Calculated properties

| Compound | Symmetry | System | Method | Remark | Result | lab value |
|---|---|---|---|---|---|---|
| monoclinic Ga2O3 | - | (100) face, 11.9 Å thick | PBE+D3 | - | electron affinity 4.84 eV | electron affinity 4 eV (single crystal, (100) face, photoemission spectroscopy) |
| HfZrTi2O8 | P1 | - | HSE06 hybrid DFT | - | computed Eg 4.49 eV | - |
| HfTiN2 | P4/mmm, #123 | - | GGA-PBEsol | - | bulk elastic modulus 290 GPa | - |
| GeSi5N8 | I-4, #82 | point defect Bi_{Si} (site 2 of 2), 1/10 substitution | DFT-LDA | - | unit-cell parameter a 6.560 angstrom; c-axis length 6.710 angstrom; avg. dopant–NN distance (4 neighbors) 2.176 angstrom; relative change in volume per atom 5.947 % | - |
| ilmenite-type ZnSnO3 | R-3 | (0001) surface, 9.5 Å film | GGA-PBE | - | electron affinity 4.95 eV | - |
| 6H-PbI2 | - | point defect Te_{I} (site 3 of 6), 1/24 substitution | GGA-PBEsol | - | total spin moment ms of the cell 1 Bohr magnetons; largest single-site spin moment (m_max) 0.486 Bohr magnetons | - |
| GaAlAsP | Cm, #8 | - | revPBE+D3(BJ) | doubtful: it includes the strain energy of another functional's geometry | formation energy from the elements -0.38 eV per atom | - |
| InAlPAs | R3m, #160 | neutral point defect P_{i}, biaxial ε∥ = -1.5%, (0001) plane in the ordered lattice's basis, cell size 28 atoms | GGA-PBEsol | doubtful: the moment doesn't fit the electron count, so bands are partly filled on this k-mesh | computed largest gap near EF 0.629 eV; computed energy of the lowest unoccupied state relative to the highest occupied state 0.000 eV | - |